Simulation summary

compound & space group & system & functional & result & expt. \\
\hline
Bi₂Sc₃W₃ & Amm2, #38 & under an applied pressure of 2 GPa & PBE & cell length a 4.975 Å; lattice parameter b 6.632 Å; length of lattice vector c 10.08 Å; crystal density 11.03 g/cm³; average nearest-neighbour interatomic distance 2.740 Å & - \\
Ir₂O₈RuW & Pmmm, #47 & biaxially strained by -4.5% in the (001) plane & PBE & cell length a 2.986 Å; lattice parameter b 6.191 Å; length of lattice vector c 6.731 Å; crystal density 10.64 g/cm³; average nearest-neighbour interatomic distance 1.923 Å; shortest Ru–neighbor distance in the first coordination shell 1.863 Å & - \\
MoSi₆W₂ & C222, #21 & - & PBEsol & cell length a 4.576 Å; lattice parameter b 7.933 Å; length of lattice vector c 6.594 Å; crystal density 8.771 g/cm³; average nearest-neighbour interatomic distance 2.556 Å; shortest Si–neighbor distance in the first coordination shell 2.550 Å & - \\
Hf2ZrTiS8 & P2/m & - & PBE+D3(BJ) & cell length a 6.161 Å; lattice parameter b 3.560 Å; length of lattice vector c 11.37 Å; crystal density 5.012 g/cm³; average nearest-neighbour interatomic distance 2.498 Å; cell angle beta (conventional cell) 90.05 ° & - \\
Al₂Ge₂Te₅ & P-3m1, #164 & - & rev-vdW-DF2 & cell length a 4.104 Å; length of lattice vector c 16.86 Å; crystal density 5.655 g/cm³; average nearest-neighbour interatomic distance 2.860 Å; shortest Te–neighbor distance in the first coordination shell 2.733 Å; maximum first-shell bond length around tellurium 3.007 Å & - \\
Fe₂HfO₆Sr & R3, #146 & biaxially strained by +3% in the (0001) plane & r2SCAN & cell length a 5.542 Å; length of lattice vector c 13.74 Å; crystal density 6.457 g/cm³; average nearest-neighbour interatomic distance 2.033 Å; shortest Sr–neighbor distance in the first coordination shell 2.453 Å; maximum first-shell bond length around strontium 2.693 Å & - \\
Cd₄HgSe₅ & P3m1, #156 & P3m1 ordered phase, 20% dissimilar pairs & r2SCAN & cell length a 4.352 Å; length of lattice vector c 35.48 Å; crystal density 5.965 g/cm³; average nearest-neighbour interatomic distance 2.661 Å & - \\
Ti2TaMoSi4 & Pmm2 & - & PBE & cell length a 3.029 Å; lattice parameter b 8.135 Å; length of lattice vector c 4.913 Å; crystal density 6.653 g/cm³; average nearest-neighbour interatomic distance 2.621 Å; shortest Ta–neighbor distance in the first coordination shell 2.675 Å & - \\
CoFe₂MnNi₈ & Pmm2, #25 & biaxially strained by +1.6% in the (010) plane & PBE & cell length a 3.595 Å; lattice parameter b 3.510 Å; length of lattice vector c 10.80 Å; crystal density 8.465 g/cm³; average nearest-neighbour interatomic distance 2.495 Å; shortest Co–neighbor distance in the first coordination shell 2.486 Å & - \\
WMo & Cmmm & - & PBEsol & cell length a 3.145 Å; lattice parameter b 4.447 Å; length of lattice vector c 4.443 Å; crystal density 14.95 g/cm³; average nearest-neighbour interatomic distance 2.722 Å; shortest Mo–neighbor distance in the first coordination shell 2.722 Å & - \\
hcp Co & P63/mmc & started as hcp & PBE & cell length a 2.488 Å; length of lattice vector c 4.024 Å; crystal density 9.072 g/cm³; average nearest-neighbour interatomic distance 2.472 Å; closest interatomic contact involving cobalt 2.472 Å & a = 2.507, c = 4.069 Å (hcp, 298 K), density = 8.9 g/cm³ (α, hexagonal) \\
Mg₅O₆Zn & P2/m, #10 & - & r2SCAN & cell length a 5.154 Å; lattice parameter b 2.978 Å; length of lattice vector c 7.289 Å; crystal density 4.199 g/cm³; average nearest-neighbour interatomic distance 2.095 Å; cell angle beta (conventional cell) 90.02 ° & - \\
CaAgCoAs2 & I-4m2 & - & PBE & cell length a 4.183 Å; length of lattice vector c 10.93 Å; crystal density 6.191 g/cm³; average nearest-neighbour interatomic distance 2.676 Å & - \\
BaBrPYb & R3m, #160 & -2.4% uniaxial deformation along [0001] & PBE & cell length a 4.471 Å; length of lattice vector c 22.01 Å; crystal density 5.506 g/cm³; average nearest-neighbour interatomic distance 3.034 Å; shortest Yb–neighbor distance in the first coordination shell 2.901 Å; maximum first-shell bond length around ytterbium 3.208 Å & - \\
BrCl₃Eu₆O₄ & Pmn2₁, #31 & - & PBE+U & cell length a 6.116 Å; lattice parameter b 11.74 Å; length of lattice vector c 10.20 Å & - \\
GeSi₃Ti₂ & P2/c, #13 & - & PBEsol & cell length a 4.814 Å; lattice parameter b 8.277 Å; length of lattice vector c 4.914 Å; crystal density 4.917 g/cm³; average nearest-neighbour interatomic distance 2.544 Å; cell angle beta (conventional cell) 119.4 ° & - \\
Mo₅Nb₂Ti & Cm, #8 & - & r2SCAN & cell length a 9.574 Å; lattice parameter b 4.505 Å; length of lattice vector c 6.396 Å; crystal density 9.146 g/cm³; average nearest-neighbour interatomic distance 2.723 Å; cell angle beta (conventional cell) 110.1 ° & - \\
cesium hexafluorotitanate & P-3m1, #164 & biaxially strained by +0.75% in the (0001) plane & PBEsol & cell length a 6.197 Å; length of lattice vector c 4.962 Å; crystal density 4.304 g/cm³; average nearest-neighbour interatomic distance 2.158 Å; shortest Cs–neighbor distance in the first coordination shell 3.136 Å; maximum first-shell bond length around cesium 3.237 Å & unstrained Cs2TiF6 (P-3m1): density = 4.1 g/cm³; unstrained Cs2TiF6 (hexagonal, P-3m1): a = 6.15, c = 4.96 Å (X-ray diffraction) \\
Hf₂NiRu & P4/mmm, #123 & biaxially strained by +2% in the (001) plane & PBEsol & cell length a 3.232 Å; length of lattice vector c 6.245 Å; crystal density 13.15 g/cm³; average nearest-neighbour interatomic distance 2.760 Å; shortest Ru–neighbor distance in the first coordination shell 2.784 Å; maximum first-shell bond length around ruthenium 2.784 Å & - \\
HfO₈Zr₃ & Pmmm, #47 & under an applied pressure of 6 GPa & PBE & cell length a 3.578 Å; lattice parameter b 5.060 Å; length of lattice vector c 7.157 Å; crystal density 7.434 g/cm³; average nearest-neighbour interatomic distance 2.190 Å; shortest O–neighbor distance in the first coordination shell 2.188 Å & - \\
Li₂NbO₆Ta & R-3, #148 & - & PBEsol & cell length a 5.162 Å; length of lattice vector c 13.72 Å; crystal density 6.037 g/cm³; average nearest-neighbour interatomic distance 1.982 Å; shortest Nb–neighbor distance in the first coordination shell 1.980 Å; maximum first-shell bond length around niobium 1.980 Å & - \\
GaAlN2 & Cm & - & PBE & cell length a 11.65 Å; lattice parameter b 3.174 Å; length of lattice vector c 5.491 Å; crystal density 4.624 g/cm³; average nearest-neighbour interatomic distance 1.919 Å; cell angle beta (conventional cell) 118.1 ° & - \\
Bi₂Na₃ & C2/c, #15 & -1.2% uniaxial deformation along [100] & PBEsol & cell length a 8.389 Å; lattice parameter b 8.872 Å; length of lattice vector c 8.204 Å; crystal density 5.444 g/cm³; average nearest-neighbour interatomic distance 3.177 Å; shortest Na–neighbor distance in the first coordination shell 3.242 Å & - \\
PbZrO3 & Amm2 & +0.8% biaxial strain in the (001) plane & r2SCAN & cell length a 4.171 Å; lattice parameter b 5.943 Å; length of lattice vector c 5.978 Å; crystal density 7.764 g/cm³; average nearest-neighbour interatomic distance 2.106 Å; shortest Zr–neighbor distance in the first coordination shell 2.025 Å & PbZrO3 (Amm2): a = 4.134, b = 5.89, c = 5.897 Å (diffraction, on the paper's own axes); unstrained PbZrO3 (Pbam): density = 8.3 g/cm³ \\